Simulation summary

According to PET-OMat-S (machine-learned potential), η2-AlCu (C2/m) (+2.4% biaxial strain in the (001) plane) has an energy relative to the unstrained cell of 9.563 meV/atom and a mean in-plane stress, positive in tension of 4.389 GPa. According to PBE+D3(BJ), ordered W0.5Mo0.5S2 (R3m, No. 160) ((0001) in-plane biaxial strain of +2.4%, no out-of-plane cell relaxation) has a mean distance to the nearest neighbour of 2.421 Å, a shortest distance from S to its first shell of neighbours of 2.418 Å and a longest distance from S to its first shell of neighbours of 2.425 Å. According to PBE, LaNiSnH2 (P63/mmc, No. 194) (-1.5% strain applied along the [0001] axis) has a lattice constant a of 4.458 Å, a lattice constant c of 8.600 Å, a density of 7.143 g/cm³, a mean distance to the nearest neighbour of 2.000 Å, a shortest distance from H to its first shell of neighbours of 1.597 Å and a longest distance from H to its first shell of neighbours of 1.597 Å. At the r2SCAN level, Cu2AsBr (P3m1) (+1.5% uniaxial strain along [11-20]) shows a density of states within about 0.2 eV of the Fermi level of 0.301 states/eV per atom and a mean Fermi velocity of 5.730 10⁵ m/s. According to r2SCAN, MnGaS2I (P2/m, No. 10) has a volume of 24.9 Å³ per atom. According to PBEsol, BaMg2P2 (P-3m1, No. 164) has a lowest optical phonon at the zone centre (negative if imaginary) of 106.7 cm⁻¹, a mean electronic relative permittivity of 8.603 and a long-wavelength refractive index (mean over directions) of 2.933. According to GFN1-xTB (tight binding), WMoS2Se2 (P-6m2, No. 187) has a bulk modulus of 54 GPa. According to r2SCAN, hP12-tungsten diboride (under biaxial strain of -0.8% in the (10-10) plane) has a volume of 9.0 Å³ per atom. In experiments on unstrained WB2 (P63/mmc), the volume is 8.91 Å³/atom (diffraction). At the rSCAN level, a two-dimensional structure of HfSSe (biaxially strained in plane by +0.75%) (remark: doubtful) shows an ionization potential of 6.25 eV. At the PBE level, Ge3SSeTe (P3m1, No. 156) shows a volume of 24.2 Å³ per atom. According to PBEsol, ordered Mg0.75Cd0.25S (P-6m2, No. 187) has a density of 2.998 g/cm³, a mean distance to the nearest neighbour of 2.492 Å, a lattice constant a of 4.317 Å, a lattice constant c of 10.77 Å and a mean distance from the Cd site to its 5 nearest neighbours of 2.604 Å. According to HSE06, a two-dimensional structure of GeSe (germanium monoselenide) (biaxially strained in plane by +3%) has a calculated smallest direct gap of 1.556 eV. According to r2SCAN, In4Sb3I3 (P2/m, No. 10) (under biaxial strain of -2.25% in the (001) plane) has a density of states at the Fermi level of 0.278 states/eV per atom. At the PET-OMat-S (machine-learned potential) level, ordered NiSi0.75Ge0.25 (Pm, No. 6) (under biaxial strain of -0.75% in the (010) plane) shows a volume of 12.5 Å³ per atom. According to PBE+U, SrPbTi2O6 (Imm2) (-1.5% uniaxial strain along [001]) has a mean electron mass of 0.82 electron masses. At the PBEsol level, RuCo3Ge2Si2 (Cm) (-2% biaxial strain in the (001) plane) shows a lattice constant a of 11.18 Å, a lattice constant b of 3.620 Å, a lattice constant c of 5.007 Å, a density of 7.976 g/cm³, a mean distance to the nearest neighbour of 2.317 Å and a shortest distance from Ge to its first shell of neighbours of 2.308 Å.